Computed values

crystal  space group  case  functional  remark  result  observed
GeBiSb3Te7  P3m1  Bi_Te^{×} defect (site 6 of 7), 36-atom cell, μi = μi(pure element)  SevenNet-0 (machine-learned potential)  doubtful: it includes the strain energy of another functional's geometry  formation energy E_f 0.80 eV  -
Sn2GeSeTe2  P3m1  (11-20) surface, 4.3 Å film  optB86b-vdW  doubtful: it includes the strain energy of another functional's geometry  E_surf 0.37 J m⁻²  -
Cd3MgZn2S4Se2  P3m1  neutral Zn vacancy (next to 4 S), 36-atom cell  PBE  doubtful: the moment doesn't fit the electron count, so bands are partly filled on this k-mesh  M_tot per cell 1.542 μ_B; maximum spin magnetic moment on a single atom 0.230 μ_B  -
Na3Cl2I (10-10) surface  P-3m1  t_film = 11.0 Å  HSE06  -  EA 2.33 eV  -
Co2Ni2SiGe  Pm  -  r2SCAN  -  N(E) within ~0.4 eV of EF 0.506 states/eV per atom; spin polarization near the Fermi level -28.66 %; maximum spin magnetic moment on a single atom 1.314 μ_B  -
Li2RuSb2  Cmcm  -  PBEsol  -  cell length a 6.052 angstrom; unit cell dimension b 13.89 angstrom; c-axis lattice parameter 4.981 angstrom; ρ 5.687 g/cm³; average nearest-neighbour interatomic distance 2.737 angstrom; min. internuclear distance 2.491 angstrom  -
Ga2SeS  P3m1  Cd_Ga defect (site 4 of 4), 1 out of 16  HSE06  -  calculated widest gap in the density of states around EF 1.403 eV; calculated energy gap between occupied and unoccupied states 0.000 eV  -
SiGeN2O (100) surface  P21  t_film = 9.5 Å  LDA  -  E_vac − E_VBM 7.00 eV  -
WMoS4  Pm  sheet, 1 layer  HSE06@PBE  -  calculated Eg^dir 2.353 eV  bulk WMoS4 (alloy, P63/mmc): smallest direct gap 1.92 eV (80 K, reflectance)
FeSb2 (iron diantimonide)  Pnnm  (001)-oriented surface, t_film = 6.2 Å  PBEsol  doubtful  average nearest-neighbour interatomic distance 2.439 angstrom; geometric slab thickness excluding atomic radii 4.517 angstrom; min. internuclear distance 2.417 angstrom  -
Sn2GeSi  P3m1  -  PBEsol  -  cell length a 4.253 angstrom; c-axis lattice parameter 14.12 angstrom  -
TiTaAlC  P-3m1  -  PBEsol  -  N(E) within ~0.4 eV of EF 0.320 states/eV per atom  -
BN (boron nitride)  P-6m2  atomically thin sheet, 2L  LDA  doubtful  EA 1.82 eV  BN (cubic, F-43m): electron affinity -0.3 eV
HfZrTi2O8  I-4  -  MACE-MPA-0+D3(BJ) (machine-learned potential)  -  atomic volume 10.8 Å³ per atom  -
Zn6TeS2Se3  C2  -  PBE+D3  -  formation energy per atom -0.74 eV/atom  -
Au2Al  -  thin film exposing the (110) face, about 9 Å thick, with zinc in place of the outermost aluminum  PBEsol  doubtful  N(E) within ~0.2 eV of EF 0.303 states/eV per atom  -
As2Se3  -  I substituting for Se (site 1 of 3) in a sheet, 16.7% I  LDA  doubtful  M_tot per cell 0.003 μ_B; maximum spin magnetic moment on a single atom 0.001 μ_B  -
Al3PN2 (110) surface  Cmc21  t_film = 10.1 Å  PBE+D3(BJ)  -  E_vac − E_VBM 5.79 eV  -
TiO2 (titanium dioxide)  P3121  (10-11)-oriented surface, t_film = 3.9 Å  HSE06  -  calculated Eg^dir 4.276 eV  bulk TiO2 (anatase, I41/amd): smallest direct gap 3.5 eV
SnPbS2  -  (110) film, about 12 Å thick ({100} on the underlying cubic axes), with Hg for the outermost Pb  PBE  -  calculated bandgap 0.00 eV  -
C11b molybdenum disilicide  -  Sb_Si defect, 1 out of 18  LDA  -  N(E) within ~0.4 eV of EF 0.169 states/eV per atom  -
wurtzite AlP  P63mc  Se substituting for P, 1 in 18  r2SCAN  -  cell length a 3.881 angstrom; c-axis lattice parameter 6.319 angstrom; avg. dopant–NN distance (4 neighbors) 2.520 angstrom; volume change per atom 0.548 %  -
CoAl6 (110) surface  Immm  t_film = 11.3 Å  PET-OMat-S (machine-learned potential)  -  E_surf 0.86 J m⁻²  -
TiTaSi4 (010) surface  Amm2  t_film = 7.1 Å  PBEsol  -  workfunction 4.70 eV  -
WP  P63mc  (10-10) surface, 7.8 Å film  PBEsol  -  E_surf 0.03 J m⁻²  -
anti-CdCl2-type caesium oxide (11-20) surface  -  t_film = 8.2 Å  r2SCAN  -  E_vac − E_VBM 2.00 eV  -
YCoGa5  P4/mmm  Fe substituting for Co, 1 in 4  LDA  doubtful: it includes the strain energy of another functional's geometry  energy of substitution 0.30 eV  -
Ag2CdTiO4  P-3m1  Ta_Ti defect, 1 out of 4  MACE-MPA-0 (machine-learned potential)  -  energy of substitution 1.65 eV  -
MgO (magnesium oxide)  -  thin film exposing the (10-10) face, about 12 Å thick, with zinc in place of the outermost magnesium  PBEsol  -  E_vac − E_VBM 5.84 eV  -
Y4CdAs4S (11-20) surface  R3m  t_film = 9.0 Å  LDA  -  E_vac − E_VBM 4.69 eV  -
Mo4SSe4Te3  P3m1  Va_S^{×} defect, 48-atom cell, μi = μi(pure element)  LDA  doubtful: it includes the strain energy of another functional's geometry  formation energy E_f 3.90 eV  -
Fe2AsCl  P4mm  sheet, 2 layers  PBEsol  -  N(E) within ~0.2 eV of EF 0.448 states/eV per atom; spin polarization near the Fermi level 36.87 %; maximum spin magnetic moment on a single atom 2.272 μ_B  -